First-principles data

Q: What does MEAM (force field) give for Co₅Al₄ [I4/mmm, tetragonal]?
A: The cell volume per atom is 12.5 Å^3/atom.

Task: estimate the SevenNet-0 (machine-learned potential) result for ErTi2Ga4 [I4/mmm] (+1.5% biaxial strain in the (001) plane).
Answer: cell volume per atom 17.8 Å^3/atom
As measured, unstrained ErTi2Ga4 (I4/mmm) has a volume of 17.57 Å³/atom (diffraction).

Q: What does HSE06 hybrid DFT give for Al₇P₄Sb₃ [R3, rhombohedral] (-1% biaxial strain in the (11-20) plane)?
A: The cell volume per atom is 23.5 Å^3/atom.

Task: estimate the MACE-MPA-0 (machine-learned potential) result for ordered Cu₃Si₀.₅Ge₀.₅ [Pmm2, orthorhombic] (-2% uniaxial strain along [100]).
Answer: cell volume per atom 12.4 Å^3/atom

Q: What does GGA-PBEsol give for Mn₃N₂ [I4/mmm, tetragonal] (+1% biaxial strain in the (001) plane) (remark: not the ground state)?
A: The cell volume per atom is 9.4 Å^3/atom.

Q: What does rev-vdW-DF2 give for AlSe₂ [P6₃/mmc, hexagonal]?
A: The cell volume per atom is 21.2 Å^3/atom.

Task: estimate the GGA-PBEsol result for ZnWN₂ [P6₃mc, hexagonal] (at 10 GPa).
Answer: cell volume per atom 10.1 Å^3/atom

Task: estimate the MACE-MPA-0 (machine-learned potential) result for La3Al15Ge5O37 [Cc].
Answer: cell volume per atom 10.7 Å^3/atom

Task: estimate the HSE06+D3 result for MgIn₂Se₄ [I4̄, tetragonal].
Answer: cell volume per atom 28.3 Å^3/atom

Task: estimate the GGA-PBEsol result for YRuZn₄ [F4̄3m, cubic].
Answer: cell volume per atom 15.1 Å^3/atom

Task: estimate the r2SCAN+SOC result for Li₂HfF₆ [P3̄1m, trigonal].
Answer: cell volume per atom 10.9 Å^3/atom
Experimentally, it has a volume of 11.06 Å³/atom (293 K, diffraction).

Task: estimate the r2SCAN meta-GGA result for MgSc₃Ru₆Ni₂ [R3m, rhombohedral].
Answer: cell volume per atom 15.4 Å^3/atom

Q: What does r2SCAN meta-GGA give for Ca₄MgTe₅ [R3̄m, rhombohedral] (at 1.5 GPa)?
A: The cell volume per atom is 30.3 Å^3/atom.

Task: estimate the rSCAN result for WS₃ [Pm3̄m, cubic] (-0.5% uniaxial strain along [111]) (remark: doubtful: the k-mesh, or the interpolation on it, may be too coarse).
Answer: cell volume per atom 25.3 Å^3/atom

Task: estimate the GGA-PBEsol result for LaLi₃Al₂ [P6/mmm, hexagonal].
Answer: cell volume per atom 20.5 Å^3/atom

Q: What does r2SCAN+rVV10 give for Pt2AgCu3 [P4/mmm]?
A: The cell volume per atom is 13.5 Å^3/atom.

Task: estimate the MACE-MPA-0 (machine-learned potential) result for NaYO₂ [I4₁/amd, tetragonal].
Answer: cell volume per atom 14.1 Å^3/atom
In the lab, NaYO2 (C2/c) shows a volume of 13.62 Å³/atom (diffraction).

Task: estimate the DFT-LDA result for half-Heusler TiNiGe (+0.8% uniaxial strain along [111]).
Answer: cell volume per atom 14.2 Å^3/atom

Q: What does GGA-PBEsol give for InGaZnO₄ [R3m, rhombohedral]?
A: The cell volume per atom is 11.7 Å^3/atom.

Task: estimate the r2SCAN meta-GGA result for B2 W₀.₅Mo₀.₅ (+1% biaxial strain in the (001) plane).
Answer: cell volume per atom 16.0 Å^3/atom

Q: What does MACE-MPA-0 (machine-learned potential) give for Sr₆In₂O [Fm3̄m, cubic] (-1% uniaxial strain along [111])?
A: The cell volume per atom is 33.7 Å^3/atom.

Task: estimate the GGA-PBEsol result for InGa₃BBi₅ [R3m, rhombohedral].
Answer: cell volume per atom 30.6 Å^3/atom

Q: What does GFN1-xTB (tight binding) give for Ge₃Sn₈C [P3m1, trigonal] (+1.5% biaxial strain in the (0001) plane) (remark: doubtful: it relaxed to a cell whose proportions differ from the given one's by over 8%)?
A: The cell volume per atom is 27.5 Å^3/atom.

Q: What does r2SCAN+D3(BJ) give for LaAgO [P4/nmm, tetragonal]?
A: The cell volume per atom is 20.9 Å^3/atom.

Task: estimate the rMS-RPBEl result for CsRb2MnO4 [I-42m] (at 1.5 GPa).
Answer: cell volume per atom 22.5 Å^3/atom

Task: estimate the r2SCAN meta-GGA result for Ni₃Bi₂Te₂ [C2/m, monoclinic].
Answer: cell volume per atom 20.9 Å^3/atom

Task: estimate the PET-MAD-S 1.6 (machine-learned potential) result for HgTe [F-43m].
Answer: cell volume per atom 35.6 Å^3/atom
Experimentally, it has a volume of 33.50 Å³/atom (diffraction).

Q: What does GGA-PBEsol give for SrB₂S₄ [R3̄, rhombohedral] (+1% biaxial strain in the (0001) plane)?
A: The cell volume per atom is 21.9 Å^3/atom.
Experiment gives unstrained SrB2S4 (R-3) a volume of 21.93 Å³/atom (diffraction).

Q: What does Vashishta (force field) give for coesite (SiO2) [C2/c] (-1.6% biaxial strain in the (010) plane)?
A: The cell volume per atom is 11.5 Å^3/atom.
In the lab, unstrained SiO2 (C2/c) shows a volume of 11.38 Å³/atom (diffraction).

Task: estimate the SOGGA result for Na4ZnAs2 [R-3m].
Answer: cell volume per atom 26.3 Å^3/atom

Q: What does r2SCAN+rVV10 give for MoTe₂ [P6₃mc, hexagonal]?
A: The cell volume per atom is 25.5 Å^3/atom.
In experiments on MoTe2 (P63/mmc), the volume is 24.96 Å³/atom (diffraction).

Q: What does r2SCAN meta-GGA give for ordered CuAl₀.₂₅Ga₀.₇₅O₂ [P1, triclinic]?
A: The cell volume per atom is 11.6 Å^3/atom.